Calculated properties

At the HSE level, tetragonal Bi1 In2 Pt4 Sb1 Ti4 (I-4, no. 82) (+3% uniaxial strain along [110]) shows a theoretical band gap of 1.10 eV.
At the r²SCAN+rVV10 level, Ga1 Sb1 shows a theoretical band gap of 0.47 eV. When it is measured, the band gap is 0.72 eV (sphalerite, at Γ).
According to DFT-LDA, fluorite-type SrCl2 (Fm-3m, no. 225) (-4.5% biaxial strain in the (001) plane) has a theoretical band gap of 4.74 eV. When unstrained SrCl2 (Fm-3m) is measured, the band gap is 7.5 eV (Cl K and L2).
At the DD-RSH-CAM level, triclinic As2 S3 Se1 Sr1 (P1, no. 1) shows a theoretical band gap of 2.46 eV.
According to M11, rhombohedral Al1 B1 N2 (R3m, no. 160) (-0.8% uniaxial strain along [0001]) has a theoretical band gap of 9.73 eV.
At the DFT-LDA level, trigonal Hf1 Pt1 S6 V1 (P3m1, no. 156) shows a theoretical band gap of 0.00 eV.
At the r²SCAN level, cubic B1 Mg2 Pt6 (Fm-3m, no. 225) shows a theoretical band gap of 0.00 eV.
At the HSE level, tetragonal Al1 N1 (P42/mnm, no. 136) shows a theoretical band gap of 5.22 eV. Experimentally, Al1 N1 (hexagonal) has a band gap of 6.2 eV (300 K, direct).
According to HISS+SOC, Li3NbO4 (I4/mmm) (at 3 GPa) has a theoretical band gap of 3.31 eV.
At the HSE level, CsNaHgTe2 (I-4m2) shows a theoretical band gap of 1.14 eV.
At the GGA-PBEsol level, rhombohedral C1 Mg1 N2 (R-3m, no. 166) (-2% uniaxial strain along [11-20]) shows a theoretical band gap of 3.49 eV.
According to HSE, RbFeS2 (C2/c) (on the lattice of RbFeSe2) has a theoretical band gap of 2.64 eV.
At the DFT-LDA level, tetragonal Ga1 O2 S1 Y1 (P4mm, no. 99) (on the lattice of YAlO2S) shows a theoretical band gap of 2.10 eV.
At the HSE level, trigonal Al1 Cs2 H6 Li1 (P-3m1, no. 164) shows a theoretical band gap of 3.75 eV.
According to HSE, theta-Al2O3 (-2% biaxial strain in the (001) plane) has a theoretical band gap of 6.79 eV. Measurements on unstrained Al2O3 (θ, C2/m) find a band gap of 7.4 eV.
At the optB86b-vdW level, cubic ordered Hg0.25Zn0.75Se (P-43m, no. 215) shows a theoretical band gap of 0.49 eV.
At the HSE level, tetragonal Ga1 Hf1 In2 (I-4m2, no. 119) (on the lattice of HfIn2Al) shows a theoretical band gap of 0.00 eV.
At the HSE level, rhombohedral Co1 La2 Sn1 (R3m, no. 160) (+1.6% biaxial strain in the (11-20) plane) shows a theoretical band gap of 0.00 eV.
At the DSH level, GaAl2N3 (P-3m1) (at 4 GPa) shows a theoretical band gap of 5.01 eV. When GaAl2N3 (alloy, P63mc) is measured, the band gap is 4.87 eV (film, optical transmittance and reflectance).
At the HSEsol+SOC level, Sc2IrAg (P4/mmm) shows a theoretical band gap of 0.00 eV.
At the HSE level, C54 TiGe2 (+2% biaxial strain in the (100) plane, other dimensions held) shows a theoretical band gap of 0.00 eV. In experiments on unstrained TiGe2 (Fddd), the band gap is 0 eV (metallic, no gap).
At the HSE level, rhombohedral Ag2 Cl6 In1 K1 (R-3, no. 148) shows a theoretical band gap of 3.89 eV.
At the OFR2 level, tetragonal La1 N1 Rh2 Si2 (I4/mmm, no. 139) (+1.5% biaxial strain in the (100) plane) shows a theoretical band gap of 0.00 eV.
At the PBEsol+DMFT level, tetragonal Ag2 Cd1 Te4 V1 (I-42m, no. 121) shows a theoretical band gap of 0.00 eV.